Calculated properties

| crystal | symmetry | case | theory | atomic volume [Å3/atom] | lab value |
|---|---|---|---|---|---|
| Au3Ag2 | No. 123 | - | PET-OMat-S (machine-learned potential) | 18 | - |
| InAuO | No. 67 | - | PBEsol | 20 | - |
| Pb4Zn2SeTe5 | Pm | -0.5% uniaxial strain along [100] | PBE | 35 | - |
| Ba2ZrTiO6 | No. 38 | uniaxial [100] strain of -0.5% | PBE | 14 | - |
| CuPt-ordered In2PAs | - | - | PBE+SOC | 28 | - |
| CrPCl | No. 187 | pressure: 4 GPa | LDA | 17 | - |
| Ga2InN3 | No. 71 | - | SevenNet-0+D3(BJ) (machine-learned potential) | 11 | - |
| In | R-3m | - | PBE | 28 | In (I4/mmm): volume 26.14 Å³/atom (diffraction) |